Calculated properties

According to PBEsol+D3(BJ), zinc-blende AlP (F-43m) (-1.2% biaxial strain in the (001) plane) has a cell volume per atom of 19.8 Å³ per atom. At the LAK level, NaCl-type CaTe shows a cell volume per atom of 33.5 Å³ per atom. In experiments on it, the volume is 31.93 Å³/atom (diffraction). At the DFT (r2SCAN) level, hexagonal MgB₂ (-1.6% biaxial strain in the (11-20) plane) shows a cell volume per atom of 9.3 Å³ per atom. As measured, unstrained MgB2 (P6/mmm) has a volume of 9.68 Å³/atom (diffraction). At the DFT (PBEsol) level, rock-salt InN shows a cell volume per atom of 12.5 Å³ per atom. Experimentally, InN (P63mc) has a volume of 15.39 Å³/atom (diffraction).